{"formula": "pseudowollastonite-type strontium metasilicate", "xc": "LAK", "energy of formation [eV/atom]": -3.26, "lab value": "formation enthalpy -1633.9 kJ/mol (298 K)"}
{"formula": "Pb2RbBr5", "sg": "I4/mcm, No. 140", "xc": "HSEsol", "lattice constant a [Å]": 8.338, "lattice constant c [Å]": 14.723, "lab value": "a = 8.43, c = 14.5 Å (K3_4)"}
{"formula": "lead germanate", "sg": "P3, No. 143", "xc": "HSE06+D3", "bulk modulus [GPa]": 39, "lab value": "bulk modulus 39.51 GPa (trigonal, single crystal, 298 K, Hill average of single-crystal constants, adiabatic, ultrasonic pulse)"}
{"formula": "Tb4GaSbS9", "sg": "Aea2", "xc": "PBEsol", "volume [Å³/atom]": 21.3, "lab value": "volume 21.94 Å³/atom (293 K, diffraction)"}
{"formula": "tetradymite-type Sb2Te2Se", "sg": "R-3m", "xc": "optB86b-vdW", "calculated band gap [eV]": 0.00, "lab value": "band gap 0.34 eV (296 K, optical transmission)"}
{"formula": "BaNd2CuO5", "sg": "P4/mbm", "case": "on the r2SCAN+D3 structure", "xc": "HSE06", "remark": "on the structure from r²SCAN+D3, of the electrons alone, at long wavelengths", "refractive index": 2.11, "birefringence": 0.0229}
{"formula": "manganese germanium diphosphide", "sg": "I-42d, No. 122", "xc": "PBEsol", "spin moment of Mn [μB]": 3.13}
{"formula": "211 MAX phase AlTa2C", "xc": "vdW-DF-cx", "volume [Å³/atom]": 14.2}
{"formula": "silver tantalate", "sg": "R3c, No. 161", "xc": "PBEsol", "energy of formation [eV/atom]": -2.02}
{"formula": "LiSrAl3N4", "sg": "P-1", "case": "on the r2SCAN structure", "xc": "G0W0 from r2SCAN", "calculated least direct gap [eV]": 5.13}
{"formula": "NiGd", "sg": "Cmcm, No. 63", "xc": "RPBE", "volume [Å³/atom]": 21.5, "lab value": "volume 20.66 Å³/atom (diffraction)"}
{"formula": "B2 ScRu", "sg": "Pm-3m", "xc": "rVV10", "volume [Å³/atom]": 16.8, "lab value": "volume 16.43 Å³/atom (diffraction)"}
{"formula": "vanadyl molybdate", "sg": "P4/n, No. 85", "case": "using the Hubbard-U-corrected r2SCAN-rVV10 structure", "xc": "CAM-B3LYP", "calculated least direct gap [eV]": 6.60, "lab value": "optical gap 0.9 eV (direct allowed plot, lower of two edges, photoacoustic spectroscopy)"}
{"formula": "rhombohedral nickel subsulfide", "xc": "revPBE+D3", "remark": "D3 may have made this false", "spin moment of Ni [μB]": 0.00}
{"formula": "Sr2Si5N8", "sg": "Pmn2_1, No. 31", "xc": "revPBE", "volume [Å³/atom]": 12.6}
{"formula": "CdSiP2", "sg": "I-42d", "xc": "r²SCAN", "remark": "without LO-TO splitting", "top optical phonon [cm-1]": 478}
{"formula": "Ba2YCu3O7", "sg": "Pmmm", "xc": "r2SCANh", "isotropic shear modulus [GPa]": 67.0, "isotropic Young's modulus [GPa]": 171, "isotropic Poisson's ratio": 0.274, "elastic constant C11 [GPa]": 243, "elastic constant C12 [GPa]": 126, "elastic constant C13 [GPa]": 64.0, "lab value": "shear modulus 38.5 GPa (291 K, bulk YBCO with microcracks), Young's modulus 157.9 GPa (powder, 0 K, ultrasonic pulse-echo), Poisson's ratio 0.26 (nominal oxygen content)"}
{"formula": "tetragonal spinel LiZnNbO4", "sg": "P4322", "xc": "r2SCAN+rVV10", "energy of formation [eV/atom]": -2.50}
{"formula": "wolframite nickel tungstate", "xc": "HSEsol", "remark": "in its own antiferromagnetic order", "net moment [μB/atom]": 0.00}
{"formula": "Cu2SrO2", "sg": "I4_1/amd, No. 141", "xc": "revPBE+D3", "energy of formation [eV/atom]": -1.26}
{"formula": "InZr2C MAX phase", "sg": "P6_3/mmc, No. 194", "xc": "r2SCAN+D4", "energy of formation [eV/atom]": -0.84}
{"formula": "NiSO4·H2O", "sg": "C2/c, No. 15", "xc": "PBEsol", "bulk modulus [GPa]": 70, "lab value": "bulk modulus 60 GPa (monoclinic kieserite type (alpha), high-pressure crystallography)"}
{"formula": "zinc-blende gallium arsenide", "xc": "PET-OMat (a learned potential that was trained on PBE), at its own relaxed structure and not DFT's", "energy of formation [eV/atom]": -0.33, "lab value": "formation enthalpy -17 kcal/mol (298 K)"}
{"formula": "rutile cobalt(II) fluoride", "xc": "r2SCAN+rVV10", "isotropic shear modulus [GPa]": 34.8, "isotropic Young's modulus [GPa]": 95.3, "isotropic Poisson's ratio": 0.371, "elastic constant C11 [GPa]": 134, "elastic constant C12 [GPa]": 117, "elastic constant C13 [GPa]": 102, "lab value": "shear modulus 39.22 GPa (rutile, 298 K, Hill average from single-crystal elastic constants, resonance), Poisson's ratio 0.347 (rutile, 298 K, Hill average from single-crystal elastic constants, ultrasonic pulse)"}